Simulation summary

Compound & Symmetry & System & Functional & Average volume per atom [Å³/atom] & expt. \\
\hline
FrRb2TaTe4 & I-42m & - & PET-MAD-S 1.6 (machine-learned potential) & 45.9 & - \\
VCo3 & Pm-3m & +2.4% biaxial strain in the (001) plane & MEAM (force field) & 11.4 & unstrained VCo3 (P6/mmm): volume = 11.21 Å³/atom (diffraction) \\